Simulation summary

CaSn4Te5 in R-3m, (10-110) surface, against: InP | band alignment in G0W0 (on r²SCAN's bands) | ionisation energy by G0W0 4.46 eV | electron affinity by G0W0 3.74 eV | barrier for electrons from InP by G0W0 at the most stable face 0.79 eV | barrier for holes from InP by G0W0 at the most stable face -1.53 eV | limiting barrier from InP by G0W0 -1.53 eV
trigonal K2Cd3GeP4 in P-3m1, trigonal | TASK | calculated excess of the least direct gap over the band gap in TASK 0.00 eV
monoclinic GaTe in C2/m | HSE06 | calculated least direct gap 1.70 eV | calculated band gap with spin-orbit coupling 1.62 eV; vs experiment: band gap 1.8 eV (monoclinic, direct), band gap 1.69 eV (298 K)
PrPdSb2 in P4/nmm | r2SCAN | density 8.05 g/cm³ | energy above competing phases 8 meV/atom | states at Fermi level 0.61 per eV per atom
Cd2CoBr6 in P-31m, (2-1-12) surface | r²SCAN+rVV10 | surface energy 0.25 J/m2
orthorhombic RuB31N32 in Imm2, orthorhombic | r²SCAN+rVV10 | volume 9.1 Å³/atom
Ba3V2O8 in R-3m | DD-RSH-CAM with spin-orbit coupling | calculated excess of the least direct gap over the band gap by DD-RSH-CAM 0.17 eV
orthorhombic LiNb2O5 in Cmcm, orthorhombic, neutral missing oxygen atom | r2SCAN | change of the net moment by a vacancy 1.5 μB
CrNi27Si26 in Pm-3m | PBEsol | volume 11.0 Å³/atom
Bi5CoFe4O15 in R3c | r2SCAN | density 8.57 g/cm³ | cohesive energy 4.52 eV/atom
triclinic Na4PbO4 in P-1, triclinic | r2SCAN | net magnetic moment 0.00 μB/atom
hexagonal Nb2IrAl3 in P6_3/mmc, hexagonal | r2SCAN | net magnetic moment 0.00 μB/atom
hexagonal SrCo2Al9 in P6/mmm, hexagonal, (21-30) face, spin-restricted | r2SCAN | surface energy 1.53 J/m2
cubic ScHf3N4 in Pm-3m, cubic, dilute solid solution of oxygen | r2SCAN | heat of solution of O on N's site -4.69 eV | heat of solution of O on N's site at saturation 0.98 eV | change of volume by one atom of O on N's site 0.2 Å³
rhombohedral Bi3InSe6 in R3m, rhombohedral, (11-20) face | r²SCAN+rVV10 | surface energy 0.58 J/m2
orthorhombic Mg(SH)I in Pmn2_1, orthorhombic, spin-restricted | r²SCAN+rVV10 | volume 21.7 Å³/atom
orthorhombic CeYbSe3 in Cmcm, orthorhombic | r²SCAN+rVV10 | volume 26.1 Å³/atom; vs experiment: volume 25.98 Å³/atom (diffraction)
monoclinic LuBi8In3Nb4O28 in P2/m, monoclinic | HSE06 | calculated band gap with spin-orbit coupling 2.67 eV | density 8.11 g/cm³ | energy above competing phases 53 meV/atom
orthorhombic Y3GaS6 in Cmc2_1, orthorhombic | r2SCAN | calculated band gap 2.52 eV; vs experiment: band gap 2.88 eV (powder, optical absorption edge)
rock-salt MgSe in Fm-3m, cubic | the Wannier-Mott model (on r²SCAN's masses and permittivity) (remark: by the Wannier-Mott model) | calculated binding energy of the exciton that the optical gap counts 0.05 eV
TiS3 in P21/m, interstitial H | r²SCAN+rVV10, against HSE06's band edges | defect's deepest level, from the nearer band edge 0.46 eV | defect's donor level, below the conduction-band bottom 0.46 eV | defect's acceptor level, above the valence-band top 0.62 eV | formation energy of interstitial H⁺ at the valence-band top 0.91 eV
orthorhombic Ca3Cu4 in Cmcm, orthorhombic | r2SCAN | density 4.25 g/cm³ | energy above competing phases 9 meV/atom | cohesive energy 3.22 eV/atom | states at Fermi level 0.54 per eV per atom
monoclinic Y5ZrN6 in C2/m, monoclinic | r2SCAN | net magnetic moment 0.00 μB/atom
rhombohedral Hf5CN4 in R-3m, rhombohedral, selenium at an interstitial site | r2SCAN (remark: with one C atom pushed out of its site) | volume that one added Se atom takes up 24.4 Å³